First-principles data

DFT-PBEsol run on CrCu₃Se₄ in P4̄3m finished: bulk modulus = 39 GPa
GFN1-xTB (tight binding) run on PbSe₂ in I4/mcm, -0.75% uniaxial strain along [100] finished: wavenumber of the lowest-lying optical phonon at the Brillouin zone centre (negative if imaginary) = 31.87 cm⁻¹
DFT (r2SCAN) run on CuPt-ordered GaAlAs₂, -1.5% biaxial strain in the (0001) plane finished: out-of-plane strain ε_⊥ for the (0001) orientation = 0.699 %
SevenNet-0 (machine-learned potential) run on Hg2SnSiAs4 in I-4 finished: wavenumber of the lowest-lying optical phonon at the Brillouin zone centre (negative if imaginary) = 24.78 cm⁻¹
optB88-vdW run on GePtO₄ in Cmmm finished: V/N = 11 Å³/atom
PET-MAD-S 1.6 (machine-learned potential) run on cubic CdTe finished: V/N = 35 Å³/atom [measured: volume = 34.01 Å³/atom (diffraction)]
hybrid DFT (HSE06) run on SrAg2Ga in R-3m, -1.6% uniaxial strain along [1-100] finished: V/N = 25 Å³/atom
WC run on pyrite-type PbO₂ finished: V/N = 13 Å³/atom [measured: PbO2 (P42/mnm): volume = 13.88 Å³/atom (diffraction)]